Simulation summary

RuNiSi4 (space group P4/mmm), +1.5% biaxial strain in the (110) plane by DFT-PBE -> average volume per atom 14.4 Å³/atom
orthorhombic Cd3ZnO4 (space group No. 44) by MACE-MPA-0 (machine-learned potential) -> average volume per atom 15.0 Å³/atom
1T-SnSe2 (space group No. 164), uniaxial strain ε = -3% along [1-100] by SevenNet-0+D3(BJ) (machine-learned potential) -> average volume per atom 24.7 Å³/atom; vs lab value: unstrained SnSe2 (P-3m1): volume = 25.64 Å³/atom (diffraction)
Cd2Nb2O7 (space group Fd-3m) by PET-OMat-S+D3(BJ) (machine-learned potential) -> average volume per atom 13.1 Å³/atom; vs lab value: volume = 12.67 Å³/atom (diffraction)
hexagonal GaP (space group No. 194) by DFT (LDA) -> average volume per atom 16.3 Å³/atom; vs lab value: GaP (F-43m): volume = 20.24 Å³/atom (diffraction)
rhombohedral NiAgCu2 (space group No. 160) by EAM (force field) -> average volume per atom 13.3 Å³/atom
tetragonal Ba2CaWS6 (space group No. 87), (100) biaxial strain, ε = +1% by CHGNet 0.3.0+D3(BJ) (machine-learned potential) -> average volume per atom 24.5 Å³/atom
rhombohedral ScIn2GaO6 (space group No. 146) by DFT-PBEsol -> average volume per atom 11.7 Å³/atom
cubic Ta2ReRu (space group No. 225) by DFT-PBE -> average volume per atom 16.2 Å³/atom
rhombohedral InGa3P4 (space group No. 160) by DFT-PBEsol -> average volume per atom 21.4 Å³/atom
TaRu3C4 (space group Cmmm) by PET-OMAD-S (machine-learned potential) -> average volume per atom 10.0 Å³/atom
monoclinic AlWMo2 (space group No. 10), (100) biaxial strain, ε = +0.8% by DFT-r2SCAN -> average volume per atom 15.7 Å³/atom
Ge2SiC (space group P3m1), at 12 GPa by PET-OMat-S (machine-learned potential) -> average volume per atom 16.1 Å³/atom
CuAu-I ordered InGaAs2 by PBE+D3 -> average volume per atom 26.1 Å³/atom
monoclinic Ag3In3Bi2 (space group No. 6), at 3 gigapascals by DFT-r2SCAN -> average volume per atom 23.4 Å³/atom
Ba2Bi2O5 (space group P21/c), +2.4% biaxial strain in the (001) plane by CHGNet 0.3.0 (machine-learned potential) -> average volume per atom 21.0 Å³/atom
monoclinic ZrWSn2Se4S4 (space group No. 12) by revPBE -> average volume per atom 27.4 Å³/atom
berndtite (SnS2) (space group No. 164), (0001) biaxial strain, ε = +0.8% by PET-OMAD-S+D3(BJ) (machine-learned potential) -> average volume per atom 21.1 Å³/atom
trigonal WMoPt3Al7 (space group No. 149) by DFT-r2SCAN -> average volume per atom 15.0 Å³/atom
orthorhombic LuCrO3 (space group No. 62), (001) biaxial strain, ε = +2% by PET-OMat-S (machine-learned potential) (remark: not the ground state) -> average volume per atom 11.2 Å³/atom
wolframite-type MgWO4, (100) biaxial strain, ε = -0.8% by DFT-r2SCAN -> average volume per atom 10.8 Å³/atom; vs lab value: unstrained MgWO4 (P2/c): volume = 11.00 Å³/atom (diffraction)
cubic Te (space group No. 221), at 1.5 gigapascals by DFT-r2SCAN -> average volume per atom 31.5 Å³/atom; vs lab value: Te (P3121) at ambient pressure: volume = 34.00 Å³/atom (diffraction)
FePd6Au (space group P4/mmm) by EAM (force field) -> average volume per atom 14.6 Å³/atom
tetragonal Al2PSb (space group No. 115) by DFT-r2SCAN -> average volume per atom 24.7 Å³/atom